DFT results

BaCaAg2As2 in P-3m1, +2% biaxial strain in the (11-20) plane, other dimensions held | revPBE0+SOC | theoretical Eg: 0.87 eV
CdFI2Tl in P2_1/m | r²SCAN+rVV10 (remark: doubtful: it relaxed to a cell whose proportions differ from the given one's by over 8%) | cell volume per atom: 32.1 Å³ per atom
Ba2CaSe3 in P-3m1 | r2SCAN meta-GGA | effective mass of electrons: 0.42 mₑ
Ta2Fe2MoNi in C2/m | HSE06 hybrid DFT | theoretical Eg: 0.00 eV
CaMgCu in P4/nmm | r2SCAN meta-GGA | cell length a: 4.239 Å | c: 7.699 Å | calculated density: 3.071 g/cm3 | mean nearest-neighbour (NN) spacing: 2.882 Å
AlAs5Ga4 in R3m | DFT (PBEsol) | K0: 70 GPa
Ag2Au2O4PbSn in C2 | HSE06 hybrid DFT | theoretical Eg: 1.72 eV
hexagonal CW in P-6m2, under biaxial strain of +3% in the (11-20) plane, other dimensions fixed | LDA (VWN) | density of states N(E) averaged over approximately EF ± 0.2 eV: 0.149 states/eV per atom
HfNbZnIn in P4mm | PET-OMAD-S (machine-learned potential) | formation energy from the elements: -0.12 eV atom⁻¹
MgCdSSe in R3m, -2.25% biaxial strain in the (0001) plane | DFT (PBEsol) | cell volume per atom: 24.7 Å³ per atom
GaNi2Zr3 in P4/mmm | PET-OMat-S (machine-learned potential) | C44: 37.67 GPa | Voigt-Reuss-Hill Poisson ratio ν_VRH: 0.379 | longitudinal sound velocity vl (polycrystalline): 4.660 km s⁻¹ | polycrystalline transverse sound velocity: 2.054 km s⁻¹ | Debye temperature (elastic): 267.0 K
CaNiZn in Imma | DFT (PBEsol) | longitudinal sound velocity vl (polycrystalline): 4.668 km s⁻¹ | polycrystalline transverse sound velocity: 2.387 km s⁻¹ | Debye temperature (elastic): 311.6 K
As2Se3 in C2/m, under uniaxial strain of -1.5% in the [010] direction, other dimensions fixed | r²SCAN+D3(BJ) (remark: without LO-TO splitting) | top zone-centre optical mode: 256 cm^-1
Al3As5BGa in R3m, biaxially strained by -0.75% in the (0001) plane | HSE06 hybrid DFT | cell volume per atom: 20.9 Å³ per atom
NbRh in P2/m | HSE06 hybrid DFT | density of states N(E) averaged over approximately EF ± 0.2 eV: 0.776 states/eV per atom
BeHg3S4 in I-42m | DD-PBE0 | theoretical Eg: 1.24 eV
Br3ClI4Se4 in P1 | DFT-LDA | theoretical Eg: 0.59 eV
NaPt2S3 in R-3m | DFT (PBEsol) (remark: without LO-TO splitting) | top zone-centre optical mode: 356 cm^-1
Hf2O8TiZr in Cmm2, under biaxial strain of +2.4% in the (001) plane, other dimensions fixed | r2SCAN meta-GGA (remark: without LO-TO splitting) | top zone-centre optical mode: 744 cm^-1
GaO6Y3 in Cmc2_1, at 4 GPa | SevenNet-l3i5 (machine-learned potential) | lowest q = 0 optical phonon frequency ν_opt (minus sign if imaginary): 89.32 cm^-1
GaAl3P3Sb in Amm2 | PET-OMat-S (machine-learned potential) (remark: without LO-TO splitting) | top zone-centre optical mode: 402 cm^-1
rhombohedral BaTiO3 in R3m, +1% biaxial strain in the (10-10) plane | mBEEF | cell volume per atom: 13.4 Å³ per atom [observed: unstrained BaTiO3 (R3m): volume = 12.83 Å³/atom (diffraction)]
AlAsB3N3 in Pm | MACE-MPA-0 (machine-learned potential) (remark: doubtful: it relaxed to a cell whose proportions differ from the given one's by over 8%) | Debye temperature (elastic): 576.1 K
GeSi4 in C2/m | DFT-LDA | cell volume per atom: 20.2 Å³ per atom